Crystal & Symmetry & Case & lab value & Method & Remark & Result \\
\hline
MgGeZn2O4 & No. 46 & - & - & PBEsol & - & average electron effective mass 0.79 m_0 \\
Ti3TaNb4Ru8 & No. 99 & pressure: 16 GPa & - & PBE & - & mean atomic volume 15 Å³/atom \\
Ga2BP3 & No. 156 & - & - & PBEsol & - & ΔEf -0.2 eV atom⁻¹ \\
Y3TlZnP4 & No. 215 & +0.8% equibiaxial strain in (001) & - & r2SCAN & - & theoretical band gap 1.2 eV \\
Ni5Pd & P-3m1 & - & - & PBEsol & - & theoretical band gap 0.0 eV \\
spinel Co2TiO4 & Fd-3m & - & density 5.1 g/cm³, a = 8.465 Å (inverse spinel) & PBEsol & - & density ρ 5.324 g cm⁻³; avg. NN distance rNN 1.900 Å; a-axis length 8.307 Å; ⟨d⟩ from the Co site to its 6 NNs 2.054 Å \\
K2SnCl6 & No. 14 & - & K2SnCl6 (P4/mnc): volume 27.61 Å³/atom (diffraction) & MACE-MPA-0+D3(BJ) (machine-learned potential) & - & mean atomic volume 28 Å³/atom \\
FeCo2NiB4 & No. 6 & - & - & PBE & doubtful & mean density of states in a window of roughly ±0.2 eV centred on EF 0.238 states/eV per atom \\
Y3Fe6Al2 & Im-3m & - & - & PBE & - & ΔEf -0.2 eV atom⁻¹ \\
Bi2SeTe2 & - & free-standing 2D crystal & - & HSE06@PBE & - & theoretical min. direct gap 1.786 eV \\
Mg6Zn2PN & P4/mmm & - & - & PBE+D3 & doubtful: it includes the strain energy of another functional's geometry & ΔEf -0.1 eV atom⁻¹ \\
Zn6P3As & No. 166 & - & - & r2SCAN & - & mean atomic volume 18 Å³/atom \\